Simulation summary

Rb4SnPbAs4 [No. 23] was studied in AM05 (remark: doubtful: it includes the strain energy of another functional's geometry), where its formation enthalpy equals -0.32 eV per atom.
In3Sn2PbSb3 [R3] was studied in AM05, where its formation enthalpy equals 0.00 eV per atom.
Within PBEsol, Lu3InO4F4 [No. 1] is found to have a formation enthalpy of -3.39 eV per atom.
Within AM05, Ti2TaSn [No. 63] (remark: doubtful: it includes the strain energy of another functional's geometry) is found to have a formation enthalpy of -0.31 eV per atom.
Within LDA, MgCdSe2 [No. 8] is found to have a formation enthalpy of -0.89 eV per atom.
Within r2SCAN+rVV10, Sc9Ni2Pd [Immm] is found to have a formation enthalpy of -0.30 eV per atom.
Within LDA, Ca2ZnAuN [No. 123] is found to have a formation enthalpy of -0.73 eV per atom.
Within HSE06, Au2CrO2 [No. 164] is found to have a formation enthalpy of -1.11 eV per atom.
Ti2GeSi3 [No. 129] was studied in AM05 (remark: doubtful: it includes the strain energy of another functional's geometry), where its formation enthalpy equals -0.46 eV per atom.
Within LDA, Ti5MoCo4 [P4/mmm] (remark: doubtful: it includes the strain energy of another functional's geometry) is found to have a formation enthalpy of -0.33 eV per atom.
Li3Lu2ScPt3Sn3 [No. 44] was studied in r2SCAN, where its formation enthalpy equals -0.99 eV per atom.
Within LDA, TiNbN2 [No. 141] (remark: doubtful: it includes the strain energy of another functional's geometry) is found to have a formation enthalpy of -1.80 eV per atom.
TiO2 [Pnma] was studied in r2SCAN, where its formation enthalpy equals -3.27 eV per atom. In the lab, TiO2 (phase not stated) shows a formation enthalpy of -938.7 kJ/mol (298 K).
Within HSE06, YHfZr2 [No. 123] is found to have a formation enthalpy of 0.22 eV per atom.
Within HSE06+D3(BJ), RbTaOI3Br [No. 1] is found to have a formation enthalpy of -1.64 eV per atom.
Cs2InGaSe4 [C2] was studied in PBEsol, where its formation enthalpy equals -0.93 eV per atom.
Within r2SCAN+rVV10, CoNiZn2 [No. 123] is found to have a formation enthalpy of -0.13 eV per atom.
Within SevenNet-l3i5 (machine-learned potential), Sr2PbO4 [I4/mmm] is found to have a formation enthalpy of -1.97 eV per atom. When Sr2PbO4 (Pbam) is measured, the formation enthalpy is -1565 kJ/mol (powder, 298.15 K, isoperibol solution calorimetry in 6M HCl).
In4As2NP [No. 8] was studied in PET-MAD-S 1.6 (machine-learned potential), where its formation enthalpy equals -0.18 eV per atom.
Sn2CSi [No. 5] was studied in HSE06 (remark: doubtful: it includes the strain energy of another functional's geometry), where its formation enthalpy equals 0.56 eV per atom.
Ru2RhAl [No. 10] was studied in optB86b-vdW, where its formation enthalpy equals -0.21 eV per atom.
Within HSE06, Ni2CuIn3 [P-3m1] is found to have a formation enthalpy of -0.14 eV per atom.
Within PET-MAD-S 1.6 (machine-learned potential), AgCd2InS4 [No. 121] is found to have a formation enthalpy of -0.71 eV per atom.
LiAgSc2Se3Te [P1] was studied in r2SCAN+SOC (remark: doubtful: it includes the strain energy of another functional's geometry), where its formation enthalpy equals -1.30 eV per atom.
Within vdW-DF-C09, Ca2Co3Au [No. 166] is found to have a formation enthalpy of -0.10 eV per atom.
Within r2SCAN+SOC, Pb2Ge3C [No. 8] is found to have a formation enthalpy of 0.57 eV per atom.
Within PBEsol, ZrTa3Ga2 [No. 42] is found to have a formation enthalpy of -0.33 eV per atom.
Within PBEsol, AgAsO2 [P21/m] is found to have a formation enthalpy of -0.72 eV per atom.
LiAg2Si [Fm-3m] was studied in r2SCAN+rVV10, where its formation enthalpy equals -0.09 eV per atom.
Within HSE06, chalcopyrite CuGaSe2 [No. 122] is found to have a formation enthalpy of -0.64 eV per atom. Experimentally, it has a formation enthalpy of -316.6 kJ/mol, or -0.8203 eV/atom.
Within HSE06, MgYAu2 [No. 225] is found to have a formation enthalpy of -0.78 eV per atom.
Ag2SiS3 [No. 36] was studied in PBEsol, where its formation enthalpy equals -0.39 eV per atom.